Computed values

| Formula | Space group | System | Method | Remark | Result | measured |
|---|---|---|---|---|---|---|
| Cd3MnTe4 | Pmm2 | - | DFT-HSE06 | - | theoretical bandgap energy 1.9 eV | - |
| WSSe | - | nanosheet | DFT-PBEsol | without LO-TO splitting | highest phonon wavenumber at q = 0 (without LO–TO splitting) 406 cm⁻¹ | - |
| Hf2ZrO6 (hafnium zirconium oxide) | Immm | at a pressure of 6 GPa | HSE06@PBE | - | theoretical minimum direct energy gap 5.563 eV | - |
| NbSi3C4 | P3m1 | - | DFT-PBEsol | - | ΔHf 0.0 eV per atom | - |
| cadmium(II) telluride | P63/mmc | - | DFT-r2SCAN | - | volume per atom 28 Å³/atom | CdTe (F-43m): volume 34.01 Å³/atom (diffraction) |
| ScIn2GaO6 (scandium indium gallium oxide) | R3 | - | SevenNet-l3i5 (machine-learned potential) | - | volume per atom 12 Å³/atom | - |
| intermetallic Fe3Pt | Pm-3m | - | DFT-PBEsol | doubtful | N(E) within ~0.2 eV of EF 1.474 states/eV per atom; mean magnitude of the group velocity on the Fermi surface 3.693 10⁵ m/s | - |
| Ta3CN2 | Amm2 | - | DFT-r2SCAN | - | N(E) within ~0.4 eV of EF 0.211 states/eV per atom | - |